r²SCAN predicts that monoclinic Mg2NbN3 (#12) (remark: without LO-TO splitting) has a highest zone-center phonon of 706 cm⁻¹.

r²SCAN gives rhombohedral RbAgF6 (#148) a density of 4.08 g/cm³, an energy above competing phases of -41 meV/atom and a cohesive energy of 2.63 eV/atom.

r²SCAN gives rhombohedral Y6TeO12 (#148) a magnetic moment of 0.0 μB per atom.

HSE06 gives monoclinic BaTeO3 (#11) an electronic permittivity of 3.45, a lowest optical vibration at Γ of 45 cm⁻¹ and a highest vibration at Γ, with the longitudinal shift of 783 cm⁻¹.

r²SCAN gives MgZrO3 (R-3) a computed band gap of 5.1 eV.

Measurements on VP (P63/mmc) find a volume of 13.62 Å³/atom (diffraction). r²SCAN gives NiAs-type VP (#194) a volume of 14 Å³ per atom.

r²SCAN gives tetragonal Rb2SrHfO4 (#82) an electronic permittivity of 2.78, a lowest optical vibration at Γ of 49 cm⁻¹ and a highest vibration at Γ, with the longitudinal shift of 727 cm⁻¹.

r²SCAN predicts that monoclinic LaSI (#14) has a magnetic moment of 0.0 μB per atom.

the Bethe-Salpeter equation (on r²SCAN's bands) predicts that cubic Rb2Se has a binding energy of the lowest singlet exciton by the Bethe-Salpeter equation of 0.574 eV, a height of the first bright exciton above the lowest singlet of 0.000 meV, a total oscillator strength of the first bright exciton of 2.30 per nm³ and a best-polarised oscillator strength of the first bright exciton of 2.3 per nm³.

r²SCAN predicts that tetragonal LiMgCuSi2 (#119) has a volume of 15 Å³ per atom.

r²SCAN predicts that hexagonal SmHg2 (#191) has a formation energy of -0.5 eV per atom.

r²SCAN gives rhombohedral BaCN2 (#160) a computed band gap of 3.3 eV.

PBEsol, fully quasi-harmonic gives hexagonal Pa2CuSi3 (#187) a mean linear thermal expansion at 300 K in the full quasi-harmonic approximation by PBEsol of 8.3 10⁻⁶/K.

HSE06 gives hexagonal KSrAs (#187) a volume of 41 Å³ per atom.

r²SCAN predicts that Ta2WFe (Fm-3m) has a volume of 16 Å³ per atom.

HSE06 predicts that ZrSnTe4 (Cmc21) has a computed band gap of 0.6 eV.